We ran HSE06 on Sn$_{5}$GeSi$_{3}$C$_{3}$ (No. 8) (+2% biaxial strain in the (010) plane) and found that its average volume per atom is 21 Å³ per atom.
When LiZnPS$_{4}$ (lithium zinc thiophosphate) (No. 82) is calculated with PBEsol, the ΔE$_{f}$ is -0.7 eV atom⁻¹.
We ran optB88-vdW on Cd4SbAsCl2 (I-4) and found that its theoretical band gap is 0.4 eV.
When Ti$_{3}$Mo$_{2}$Ni (No. 123) is calculated with r²SCAN, the theoretical density is 7.288 g/cm3, the ⟨d$_{NN}$⟩ is 2.679 Å, the unit-cell parameter a is 3.125 Å, the lattice constant c is 9.197 Å and the average distance from the Ni site to its 14 nearest neighbors is 2.843 Å.
When InB$_{3}$P$_{2}$Sb$_{2}$ (No. 5) is calculated with r²SCAN, the average volume per atom is 18 Å³ per atom.
When Hf$_{3}$FeCo$_{2}$Pt$_{6}$ (No. 12) is calculated with HSE06, the theoretical band gap is 0.0 eV.
When VWRhPt (No. 47) is calculated with HSE12, the theoretical band gap is 0.0 eV.
We ran optB86b-vdW on CsPb$_{2}$F$_{5}$ (No. 139) and found that its electron effective mass is 0.43 m_0.
We ran MACE-MPA-0 (machine-learned potential) on VNiAs (No. 189) and found that its G$_{Hill}$ is 77.35 GPa, its polycrystalline Young's modulus (Hill) is 201.0 GPa, its elastic modulus C$_{11}$ is 263.5 GPa, its elastic modulus C$_{12}$ is 115.2 GPa, its elastic modulus C$_{13}$ is 121.8 GPa and its elastic modulus C$_{33}$ is 255.6 GPa.
We ran HSE06 on Zn$_{3}$Ga$_{3}$Si$_{2}$TaO$_{14}$ (No. 150) and found that its theoretical minimum direct energy gap is 4.726 eV.
We ran SevenNet-0 (machine-learned potential) on MgCd$_{2}$ZnSO$_{3}$ (No. 6) (+1.6% uniaxial strain along [010], other dimensions held) and found that its strain energy per atom is 1.518 meV/atom and its uniaxial stress σ (positive in tension) is 1.832 GPa.
We ran optB88-vdW on BaSrCuGe (R3m) and found that its DOS within ~0.2 eV of E$_{F}$ is 0.816 states/eV per atom and its average Fermi velocity is 2.703 10⁵ m/s.
We ran r²SCAN on Hf$_{4}$Ge$_{4}$Se$_{3}$S (No. 107) and found that its highest Γ-point phonon frequency of the simulation cell is 255.9 cm⁻¹ and its energy relative to the composition-weighted average of HfGeSe and HfGeS in their P4/nmm forms is 8.974 meV/atom.
We ran r²SCAN on Mg$_{3}$HgS$_{4}$ (No. 65) (remark: doubtful) and found that its directional harmonic mean hole mass ⟨1/m$_{h}$*⟩⁻¹ is 0.488 m_0.
We ran PBEsol+D3(BJ) on CsPSSe$_{2}$ (No. 71) (+1.6% uniaxial strain along [100]) (remark: doubtful: it relaxed to a cell whose proportions differ from the given one's by over 8%) and found that its theoretical band gap is 0.9 eV.
We ran r²SCAN on SrRh$_{2}$Sn$_{2}$ (No. 139) and found that its average volume per atom is 23 Å³ per atom.
When Pd$_{3}$Se$_{2}$ (No. 155) is calculated with r²SCAN, the ΔE$_{f}$ is -0.3 eV atom⁻¹.
As measured, N2O (solid, Pa-3) has a density of 1.605 g/cm³ (78 K). We ran HSE06+D3 on N2O (Pnma) and found that its unit-cell parameter a is 6.096 Å, its cell parameter along the b axis is 5.776 Å, its lattice constant c is 5.471 Å, its theoretical density is 1.517 g/cm3, its ⟨d$_{NN}$⟩ is 1.145 Å and its shortest bond length from O to its first coordination sphere is 1.187 Å.
We ran PBEsol on LiK$_{2}$BiF$_{6}$ (No. 148) and found that its ΔE$_{f}$ is -2.7 eV atom⁻¹.
When NbNiSi (Imma) is calculated with HSE06, the ΔE$_{f}$ is -0.7 eV atom⁻¹.
When BaNiZnF$_{6}$ (No. 149) is calculated with rMS-RPBEl, the ΔE$_{f}$ is -2.6 eV atom⁻¹.
When Be2ZnHgSe4 (I-4) is calculated with GLLB-SC, the theoretical band gap is 2.7 eV.
We ran rVV10 on WVS2Se2 (P3m1) and found that its theoretical band gap is 0.0 eV.
In the lab, unstrained HgNi (P4/mmm) shows a volume of 13.99 Å³/atom (diffraction). We ran HSE06 on HgNi (No. 221) (-1.5% biaxial strain in the (001) plane) and found that its average volume per atom is 15 Å³ per atom.